Task: estimate the r2SCAN result for Mn2Co3NiGe2 (I-42d).
Answer: largest atomic moment 3.39 μB, magnetisation 1.36 T, size of the spin polarisation at Fermi level 100 % and lead of parallel spins over the best other order 187 meV per magnetic atom

Task: estimate the r2SCAN result for Mn2NiPtSb2 (Amm2).
Answer: largest atomic moment 3.91 μB and size of the spin polarisation at Fermi level 2 %

Q: What does r2SCAN give for Y3UOs4 (Im-3m)?
A: The largest atomic moment is 1.14 μB, the magnetisation is 0.00 T, the size of the spin polarisation at Fermi level is 0.0 % and the lead of parallel spins over the best other order is -53 meV per magnetic atom.

Task: estimate the HSE06 result for Li4ZnIrO6 (C2).
Answer: largest atomic moment 1.26 μB, magnetisation 0.00 T and lead of parallel spins over the best other order -22 meV per magnetic atom

Q: What does r2SCAN give for YFe3Co2 (Imm2)?
A: The largest atomic moment is 3.20 μB, the magnetisation is 1.51 T, the size of the spin polarisation at Fermi level is 54 % and the lead of parallel spins over the best other order is 197 meV per magnetic atom.

Q: What does r2SCAN+U give for KCoO2 (P2_1)?
A: The largest atomic moment is 2.70 μB, the magnetisation is 0.00 T and the lead of parallel spins over the best other order is -181.5 meV per magnetic atom.

Task: estimate the r2SCAN+rVV10 result for Cs2CuFeCl6 (I4/mmm).
Answer: largest atomic moment 3.86 μB, magnetisation 0.00 T and lead of parallel spins over the best other order -80.9 meV per magnetic atom

Task: estimate the r2SCAN result for HfCo8 (I4/mmm).
Answer: largest atomic moment 1.79 μB, magnetisation 1.38 T, size of the spin polarisation at Fermi level 70 % and lead of parallel spins over the best other order 149.3 meV per magnetic atom

Task: estimate the r2SCAN+U result for potassium monoferrite (Ima2).
Answer: largest atomic moment 3.66 μB, magnetisation 0.00 T and lead of parallel spins over the best other order -331 meV per magnetic atom
Experimentally, KFeO2 (Pbca) has an ordered moment of 3.91 μB (for Fe).

Task: estimate the r2SCAN result for CeCl2F (C2/c).
Answer: largest atomic moment 0.94 μB

Task: estimate the r2SCAN result for MgMnFeOsO6 (R3).
Answer: largest atomic moment 3.93 μB, magnetisation 0.33 T and lead of parallel spins over the best other order -33 meV per magnetic atom

Task: estimate the r2SCAN result for La2MnAs2S (Cmcm).
Answer: largest atomic moment 3.98 μB, magnetisation 0.00 T, size of the spin polarisation at Fermi level 0.0 % and lead of parallel spins over the best other order -391 meV per magnetic atom